crystal & symmetry & experimental value & functional & result \\
\hline
cubic perovskite caesium calcium fluoride & Pm-3m & C11 = 102 GPa, C12 = 25.3 GPa, C44 = 25.5 GPa & r2SCAN & elastic constant (C11) 111 GPa; elastic constant (C12) 27.1 GPa; elastic constant (C44) 24.9 GPa \\
orthorhombic NaZnSiO₃(OH) & P2₁2₁2₁ & - & r2SCAN shifted to the HSE06 gap & onset of direct absorption at 1 per μm 5.88 eV; calculated onset above band gap 0.50 eV; onset of direct absorption at 10 per μm 6.72 eV; direct absorption at 589 nm 0.00 per μm; efficiency of an ideal solar cell 0.5 μm thick by direct absorption 0.0 % \\